Computed values

## Ba2 Cr1 O5 V1 in Cc
PBE+U results
atomic volume: 15.4 Å3/atom

## Co2Ge (dicobalt germanide) in Pnma, -1% (010) biaxial strain
PBEsol results
lattice constant a: 4.911 angstrom
unit-cell parameter b: 3.816 angstrom
cell length c: 7.077 angstrom
crystal density: 9.543 g cm⁻³
average nearest-neighbour interatomic distance: 2.349 angstrom
shortest Co–X distance (X in the first shell): 2.330 angstrom
lab value: Co2Ge (orthorhombic Co2Si-type, Pnma): a = 5.02, b = 3.82, c = 7.26 Å (XRD, on the paper's own axes); unstrained Co2Ge (hexagonal, P63/mmc): density = 8.91 g/cm³ (theoretical)

## Al1 Fe1 La2 O6 in Fm-3m
r2SCAN+rVV10 results
atomic volume: 11.3 Å3/atom

## Ag1 Li2 in P6/mmm
PBE results
C13: 14.56 GPa
C33: 103.8 GPa
C44: 7.54 GPa
Voigt-Reuss-Hill Poisson ratio ν_VRH: 0.324
isotropic aggregate VP: 3.524 km s⁻¹
polycrystalline transverse sound velocity: 1.797 km s⁻¹